Simulation summary

Q: What does PET-OMat-S (machine-learned potential) give for LaAgOS [P3m1] (+0.8% biaxial strain in the (0001) plane) (remark: without LO-TO splitting)?
A: The top zone-centre optical mode is 255 1/cm.

Task: estimate the DFT (PBE) result for SiC [P-6m2] (started as WC type) (remark: doubtful: it includes the strain energy of another functional's geometry).
Answer: formation energy from the elements 1.03 eV atom⁻¹
When SiC (F-43m) is measured, the formation enthalpy is -0.379 eV per atom (give or take 0.033, at 298 K).

Q: What does PET-OMat-S (machine-learned potential) give for tetragonal ordered CoGa0.5Al0.5 [P4/mmm] (+3% strain along the [110] axis, no transverse cell relaxation) (remark: without LO-TO splitting)?
A: The top zone-centre optical mode is 333 1/cm.

Q: What does vdW-DF-cx give for cubic BaSrHf2O6 [Fm-3m] (+3% (001) biaxial strain, out-of-plane dimension fixed)?
A: The theoretical minimum direct energy gap is 3.387 eV.

Task: estimate the DFT (PBEsol) result for a nanosheet of ReMoS4 (in-plane uniaxial ε = +0.8%, ⊥ shortest lattice translation).
Answer: average DOS within approximately ±0.2 eV of the Fermi level 0.489 states/eV per atom, strain energy per atom 0.392 meV per atom and in-plane uniaxial stress (+ tensile, − compressive) 0.703 N/m

Q: What does DFT (PBEsol) give for Heusler MnPd2Ge [Fm-3m] (remark: without LO-TO splitting)?
A: The top zone-centre optical mode is 207 1/cm.

Task: estimate the PBE+U result for rhombohedral Na2GdAgI6 [R3].
Answer: net spin moment 0.70 Bohr magnetons per atom

Task: estimate the DFT (PBEsol) result for tetragonal SrCaRu2O6 [I-42m] (ε_biax = +3% in the (001) plane).
Answer: a 5.588 Å, unit-cell edge length c 7.548 Å, crystal density 6.001 g/cm^3, mean NN distance 2.051 Å, minimum first-shell distance around Ru 1.887 Å and longest Ru bond length in the first coordination shell 2.031 Å

Task: estimate the hybrid DFT (HSE06) result for rhombohedral Y2CdP2Br2 [R3m] (+1.5% (0001) biaxial strain, out-of-plane dimension fixed).
Answer: theoretical electronic band gap 1.22 eV

Task: estimate the DFT (PBE) result for tetragonal La3Ti2FeO9 [P4/mmm] (under 16 GPa).
Answer: average volume per atom 11.2 Å3/atom

Q: What does DFT (PBEsol) give for cubic Na3PSe4 [I-43m] (remark: doubtful: it includes the strain energy of another functional's geometry)?
A: The formation energy from the elements is -0.73 eV atom⁻¹.

Q: What does PET-OMAD-S (machine-learned potential) give for trigonal Ga2Al4NSb5 [P3m1]?
A: The formation energy from the elements is 0.02 eV atom⁻¹.